DFT results

When hexagonal close-packed Mg is calculated with r2SCAN, the average volume per atom is 22.6 Å³/atom. In the lab, it shows a volume of 23.79 Å³/atom (diffraction).

When AgHg₂AlSe₄ (space group No. 121) is calculated with HSE06+D3, the calculated minimum direct band gap is 1.06 eV, the calculated Eg (with SOC) is 0.98 eV, the mass density is 6.84 g/cm3 and the energy relative to the most stable decomposition products is 6 meV atom⁻¹.

We ran r2SCAN on Tb4GaS3 (space group Pm-3m) and found that its shear elastic modulus is 57 GPa and its Young's modulus is 142 GPa.

When YFe6Ga6 (space group Immm) is calculated with r2SCAN, the magnetic moment per atom is 1.01 Bohr magnetons per atom. Measurements on YFe6Ga6 (alloy, I4/mmm) find a saturation moment per atom of 0.6615 μB (magnetization).

When Ag₈Zn₃Sc₄TiF₂₈ (space group No. 6) is calculated with r2SCAN, the magnetic moment per atom is 0.00 Bohr magnetons per atom.

We ran the study of a defect in HSE06 (in r²SCAN's lattice) on silver on the calcium site in monoclinic Ca₂Nb₂O₇ and found that its EC − ED (HSE06) is 3.51 eV, its defect acceptor charge transition level (CTL) relative to EV from the HSE06 hybrid functional is 1.76 eV and its deepest defect level from the nearest band edge (HSE06) is 1.76 eV.

We ran r²SCAN+rVV10 on HfNi₃(02-21) surface (space group No. 166) (spin-unpolarized) and found that its vacuum work function is 4.52 eV.

We ran r2SCAN on Y3Sc2Ge3 (space group P63/mcm) (remark: the magnetic order is undecided) and found that its magnetic moment per atom is 0.09 Bohr magnetons per atom.

We ran r2SCAN on Y₂Ni₂Ga (space group No. 71) and found that its average volume per atom is 18.4 Å³/atom.

When Ho₂Ti₂O₇ (space group No. 227) is calculated with r2SCAN, the ion-clamped dielectric constant is 5.41, the minimum optical phonon frequency at q = 0 is 19 cm^-1 and the highest Γ-point phonon frequency including LO–TO splitting is 792 cm^-1.

When andalusite-type Al₂GeO₅ is calculated with r2SCAN, the electronic dielectric permittivity εel (r2SCAN meta-GGA) is 2.85.

When Ca₃Ga₂N₄(100) surface (space group No. 15) is calculated with r2SCAN, the surface formation energy is 1.11 J/m2.